Calculated properties

| crystal | space group | system | functional | remark | result | lab value |
|---|---|---|---|---|---|---|
| tetragonal NiRuGe2 | P4/mmm | +1.5% isotropic strain within the (001) plane | DFT-PBE | - | out-of-plane strain normal to (001) -1.788 % | - |
| monoclinic BiCo2AuO4 | C2/m | - | PET-OMat-S (machine-learned potential) | - | lowest q = 0 optical phonon frequency ν_opt (minus sign if imaginary) 54.17 1/cm | - |
| PbCd3S2Se2 | Cm | +2% biaxial strain in the (100) plane | DFT-PBEsol | - | lattice parameter along the a axis 15.60 Å; b 4.337 Å; lattice parameter c 7.604 Å; mass density 5.505 g/cm3; average nearest-neighbor distance ⟨dNN⟩ 2.616 Å; shortest Se nearest-neighbour distance 2.643 Å | - |
| hexagonal Ga2CuInO4 | P-6m2 | - | DFT-r2SCAN | - | average volume per atom 11.8 A^3/atom | - |
| vacancy-ordered double perovskite SnCs2I6 | - | +2% strain applied along the [001] axis | DFT-PBEsol | - | average volume per atom 43.1 A^3/atom | unstrained SnCs2I6 (Fm-3m): volume 43.67 Å³/atom (293 K, diffraction) |
| WSnS3Se | P3m1 | - | MACE-MPA-0 (machine-learned potential) | doubtful: it includes the strain energy of another functional's geometry | E_f -0.30 eV per atom | - |
| tetragonal CoMnLaGe2 | I-4m2 | - | PET-OMat-S (machine-learned potential) | not the ground state | bulk modulus K 93 GPa | - |
| tetragonal ordered Mg0.5Zn0.5O | P4/mmm | -1.6% strain applied along the [110] axis | r2SCAN+D3(BJ) | - | theoretical lowest direct band-gap energy E_dir 3.381 eV | Mg0.5Zn0.5O (alloy, P63mc): band gap 4.5 eV (film) |
| β-GaSe | P6_3/mmc | -2.25% isotropic strain within the (0001) plane | r2SCAN+D3(BJ) | - | theoretical lowest direct band-gap energy E_dir 2.082 eV | unstrained GaSe (P63/mmc): smallest direct gap 1.97 eV (powder, diffuse reflectance) |
| trigonal MoSi2C3 | P3m1 | - | DFT-r2SCAN | doubtful: the average over energy may be far from the value at the Fermi level itself, and can even change the other way | D(E) averaged from about 0.4 eV below to about 0.4 eV above EF 0.316 states/eV per atom | - |
| orthorhombic Sn2Cu3Ag3 | Amm2 | - | PET-OMat-S (machine-learned potential) | - | lowest q = 0 optical phonon frequency ν_opt (minus sign if imaginary) 48.11 1/cm | - |
| trigonal AlGa5N6 | P3m1 | - | DFT-PBE | without LO-TO splitting | top zone-centre optical mode 756 1/cm | - |